First-principles data

PET-OMat-S (machine-learned potential) run on Ga2PSb [I-42d], (110) surface, 12.3 Å film finished: surface energy γ = 0.54 J m⁻²
GGA-PBEsol run on (0 0 1)-oriented tetragonal Np2 Se5 surface [P4₂/nmc], 5.2 Å film finished: work function Φ = 4.41 eV
PBE0 run on tetragonal I1 K5 O2 Pd1 [P4/mmm], neutral vacant I site (Vac_I), 36-atom cell finished: computed largest gap near EF = 1.470 eV, computed occupied-unoccupied gap = 1.470 eV, net spin magnetization integrated over the cell = 1 μ_B, largest atomic spin magnetic moment = 0.025 μ_B
GGA-PBEsol run on monoclinic Co1 Ni6 Pt7 [C2/m], Cu replacing Pt (Cu_Pt) (site 1 of 4), 1 in 21 (remark: doubtful) finished: net spin magnetization integrated over the cell = 24.3 μ_B
N12 run on rhombohedral Cd1 Mg2 O8 Zn5 [R3m], neutral Cu in an interstitial position (Cuᵢ), 48-atom cell, from the pure elements (remark: doubtful: it includes the strain energy of another functional's geometry) finished: E_f = 2.23 eV
rev-vdW-DF2 run on Sr2NiSi3 [Pmm2] finished: D(E) averaged from about 0.4 eV below to about 0.4 eV above EF = 0.425 states/eV per atom
r²SCAN run on tetragonal Ga1 Hf2 Ni2 Sb1 [I4̄2d] finished: heat of formation = -0.73 eV per atom
r2SCAN+rVV10 run on tetragonal Mn1 Mo3 Ru2 [P4/mmm] finished: total magnetic moment per atom = 0.49 μB per atom
vdW-DF run on (0 1 0)-oriented monoclinic Nb1 O5 V1 surface [P2₁/m], 3.7 Å film finished: computed lowest direct bandgap = 2.316 eV
HSE run on Ni3 Ru4, (100)-oriented film, about 8 Å thick ({221} on the underlying cubic axes), with Fe for the outermost Ru finished: total magnetic moment per atom = 1.26 μB per atom
MS-B86bl run on FeSn [Cmmm] finished: computed band gap = 0.00 eV; vs experiment: FeSn (P6/mmm): band gap = 0 eV (metallic, no gap)
r²SCAN run on (0 1 0)-oriented monoclinic Al4 Nb1 Ni2 Ta1 surface [Cm], 9.4 Å film finished: mean NN distance = 2.525 angstrom, slab thickness between the outermost nuclei = 7.943 angstrom, shortest nearest-neighbor distance = 2.400 angstrom